DFT results

We ran r2SCAN meta-GGA on B2 CoAl ([001], [110] shear strain component = +4.5%) (remark: without LO-TO splitting) and found that its highest optical phonon frequency at Γ is 382 cm^-1.
We ran r2SCAN meta-GGA on Ag₂CdGeS₃Se in Cm (remark: without LO-TO splitting) and found that its highest optical phonon frequency at Γ is 366 cm^-1.
When LaMnFePb₂ in I4̄m2 is calculated with HSE06 hybrid DFT (remark: not the ground state; without LO-TO splitting), the highest optical phonon frequency at Γ is 175 cm^-1.
We ran DFT (PBEsol) on In₅N₄Sb in I4̄ (remark: without LO-TO splitting) and found that its highest optical phonon frequency at Γ is 516 cm^-1.
When ordered Zr₂Si₀.₅Ge₀.₅ in Imma is calculated with DFT (PBEsol) (remark: without LO-TO splitting), the highest optical phonon frequency at Γ is 329 cm^-1.
We ran PET-OMAD-S (machine-learned potential) on Mo2RuAl in P4mm (remark: without LO-TO splitting) and found that its highest optical phonon frequency at Γ is 335 cm^-1.
When AuO₂F₆ in P1̄ (external pressure of 4 GPa) is calculated with rVV10 (remark: without LO-TO splitting), the highest optical phonon frequency at Γ is 1664 cm^-1.
We ran r²SCAN+D3(BJ) on O1-NiO2 in P-3m1 (-0.8% uniaxial strain along [1-100]) (remark: without LO-TO splitting) and found that its highest optical phonon frequency at Γ is 686 cm^-1.
When KLiHgS₂ in I4̄m2 is calculated with DFT-LDA (remark: without LO-TO splitting), the highest optical phonon frequency at Γ is 356 cm^-1.
We ran PET-MAD-S 1.6 (machine-learned potential) on ordered Cs₀.₇₅K₀.₂₅Au in Pm3̄m (remark: without LO-TO splitting) and found that its highest optical phonon frequency at Γ is 72 cm^-1.
When BaSi₂ in P6/mmm (uniaxial [112̄0] strain of +0.5%) is calculated with HSE06 hybrid DFT (remark: without LO-TO splitting), the highest optical phonon frequency at Γ is 450 cm^-1. In experiments on BaSi2 (orthorhombic, Pnma), the highest zone-centre phonon is 486 cm⁻¹ (film, Raman microscopy).
When Sc₃Sb₂Se in Immm is calculated with PET-OMAD-S (machine-learned potential) (remark: without LO-TO splitting), the highest optical phonon frequency at Γ is 250 cm^-1.
We ran SevenNet-0 (machine-learned potential) on L12 CrPd3 in Pm-3m (+6.75% shear strain between [110] and [001]) (remark: not the ground state; without LO-TO splitting) and found that its highest optical phonon frequency at Γ is 201 cm^-1.
When CaBiS2Cl in C2/m is calculated with HSE06 hybrid DFT (remark: without LO-TO splitting), the highest optical phonon frequency at Γ is 315 cm^-1.
When ThCr2Si2-type SrCo₂Si₂ in I4/mmm ((001)-plane biaxial strain: -0.5%) is calculated with r2SCAN meta-GGA (remark: without LO-TO splitting), the highest optical phonon frequency at Γ is 407 cm^-1.
We ran DFT (PBEsol) on In₂Ga₄AlP₇ in Imm2 (uniaxial [100] strain of -1%) (remark: without LO-TO splitting) and found that its highest optical phonon frequency at Γ is 446 cm^-1.